Compound	Space group	System	Method	Remark	Result	lab value
cubic rubidium hexabromostannate	-	+3% biaxial strain in the (110) plane, other dimensions held	DFT (PBEsol)	-	nearest-neighbor distance averaged over all atoms 2.876 angstrom; shortest bond length from Rb to its first coordination sphere 3.759 angstrom; longest Rb–neighbour distance in the first coordination sphere 3.871 angstrom	-
zincblende indium phosphide	-	+2% uniaxial strain along [111]	RPBE	-	calculated electronic band gap 0.33 eV	unstrained InP (F-43m): band gap 1.35 eV (300 K)
MgCdZn4S6	R3m	+1% biaxial strain in the (11-20) plane	DFT-LDA	-	calculated electronic band gap 1.51 eV	-
Ni4In3Si3	Pm, No. 6	-	DFT (PBEsol)	-	average DOS within approximately ±0.2 eV of the Fermi level 0.436 states/eV per atom	-
GaAlSb2	P3m1	-	PET-MAD-S 1.6 (machine-learned potential)	-	volume per atom 29.2 Å^3/atom	-
Mn2Co3Pt3	P-4m2, No. 115	-	DFT (PBE)	-	E_f -0.15 eV atom⁻¹	-
Mn2BiI	P3m1, No. 156	-	DFT (r2SCAN)	doubtful: it includes the strain energy of another functional's geometry	E_f -0.17 eV atom⁻¹	-
Ca4AlBi	P4mm, No. 99	-	WC	-	calculated electronic band gap 0.00 eV	-
α-gallium	-	-4.5% biaxial strain in the (001) plane, other dimensions held	BLYP	-	average DOS within approximately ±0.2 eV of the Fermi level 0.240 states/eV per atom; strain energy per atom 27.77 meV per atom; average in-plane stress (tensile positive) -4.709 GPa	-
Y2InBN4	Cm, No. 8	-	r2SCAN+rVV10	-	calculated electronic band gap 0.49 eV	-
ZrTaNb2N4	P-6m2, No. 187	-3% uniaxial strain along [0001]	rev-vdW-DF2	-	average DOS within approximately ±0.2 eV of the Fermi level 0.255 states/eV per atom; strain energy per atom 17.88 meV per atom; uniaxial stress (tension positive) -16.91 GPa	-
BaSrHfSnO6	Pmmm, No. 47	-0.8% uniaxial strain along [010]	DFT (r2SCAN)	-	longest O–neighbour distance in the first coordination sphere 2.070 angstrom; average Poisson strain 0.202 %	-
Ni2AuSn	Fm-3m, No. 225	-	MACE-MPA-0 (machine-learned potential)	-	volume per atom 14.8 Å^3/atom	-
BeGa2O4	P21/m, No. 11	+3.6% biaxial strain in the (001) plane, other dimensions held	GFN1-xTB (tight binding)	-	frequency of the lowest Γ-point optical mode (negative values denote imaginary frequencies) 82.21 1/cm	-
Li5PO	F-43m, No. 216	-	DFT (PBEsol)	-	frequency of the lowest Γ-point optical mode (negative values denote imaginary frequencies) -195.3 1/cm	-
YIn3N4	Pm-3m, No. 221	-	DFT (PBEsol)	-	volume per atom 13.1 Å^3/atom	-
ZrHf7Si8	Pmmm, No. 47	-	DFT (PBEsol)	-	volume per atom 17.1 Å^3/atom	-
ZnSiN2 (zinc silicon nitride)	P3m1, No. 156	-1% uniaxial strain along [0001]	DFT (PBE)	-	hole effective mass mh* harmonically averaged over directions 0.601 m0; strain energy per atom 1.284 meV per atom; uniaxial stress (tension positive) -3.449 GPa	-
MgSnSe2	P4mm, No. 99	-	DFT-LDA	doubtful; without LO-TO splitting	maximum zone-center phonon frequency (no LO-TO splitting) 266 1/cm	-
WMo3SeTe7	P3m1, No. 156	-	rVV10	-	hole effective mass mh* harmonically averaged over directions 1.259 m0	-
Hf2ZrMoN4	Pmm2, No. 25	-	DFT (PBEsol)	-	average DOS within approximately ±0.2 eV of the Fermi level 0.354 states/eV per atom	-
Hf5Al2C3	R-3m, No. 166	-	PET-OMat-S (machine-learned potential)	without LO-TO splitting	maximum zone-center phonon frequency (no LO-TO splitting) 613 1/cm	-
β-quartz silica	-	-	DFT (r2SCAN)	-	calculated Eg^dir 6.484 eV	SiO2 (P42/mnm): optical gap 8.75 eV (single crystal, 290 K, optical absorption threshold)
Pt3HgO6	Cmmm, No. 65	-	rSCAN	doubtful	hole effective mass mh* harmonically averaged over directions 0.573 m0	-